Crystal; Symmetry; System; Theory; Remark; Result; expt.
RbCu2VS4; Ama2; substitutional phosphorus on the sulfur site (P_S) (next to 2 Cu and 1 V), substituted fraction x = 1/16; M08-HX; doubtful; calculated max. energy gap near E_F 3.069 eV; undoped RbCu2VS4 (Ama2): band gap = 1.45 eV (optical measurement)
MnFeHfSi2; I-4m2; -; SevenNet-l3i5 (machine-learned potential); -; wavenumber of the lowest-lying optical phonon at the Brillouin zone centre (negative if imaginary) 125.4 cm^-1; -